Computed values

According to PET-OMat-S+D3(BJ) (machine-learned potential), ordered Ba₀.₈Ca₀.₂O in #139 has a volume of 20.3 Å³/atom.
According to PBE+D3(BJ), ZnGeN₂ in #156 ((0001) biaxial strain, ε = +2.25%) has an energy relative to the unstrained cell of 11.78 meV/atom and a mean in-plane stress, positive in tension of 6.864 GPa.
According to vdW-DF-cx, CdB2CGe in Ima2 (at 9 GPa) has a density of states within about 0.2 eV of the Fermi level of 0.201 states/eV per atom.
At the MACE-MPA-0 (machine-learned potential) level, Bi₂RuFeO₆ in #146 (+3% (0001) biaxial strain, out-of-plane dimension fixed) (remark: doubtful: the reference from which the result counts may be unsound) shows an energy relative to the unstrained cell of 8.307 meV/atom.
At the MACE-MPA-0 (machine-learned potential) level, SnSiO4 in I41md (+1.2% biaxial strain in the (001) plane) shows an energy relative to the unstrained cell of 2.604 meV/atom and a mean in-plane stress, positive in tension of 3.260 GPa.
According to rev-vdW-DF2, WMo₃Se₂Te₆ in #6 ((001) biaxial strain, ε = +1%) has a lattice constant a of 6.075 Å, a lattice constant b of 3.512 Å, a lattice constant c of 13.82 Å, a density of 7.858 g/cm³, a mean distance to the nearest neighbour of 2.645 Å and a shortest distance from Se to its first shell of neighbours of 2.548 Å.
According to LDA, K₂MnS₂ in #72 (under uniaxial strain of +1.6% in the [100] direction) has a hole mass (harmonic mean over directions) of 0.842 m_e and a largest spin moment on one atom of 4.541 μB. Measurements on unstrained K2MnS2 (orthorhombic K2MnS2 type, Ibam) find an ordered moment of 2.279 μB (single crystal, for Mn, 4 K, single-crystal neutron diffraction).
According to LDA, ScGaN2 in P4/mmm has a volume of 10.2 Å³/atom.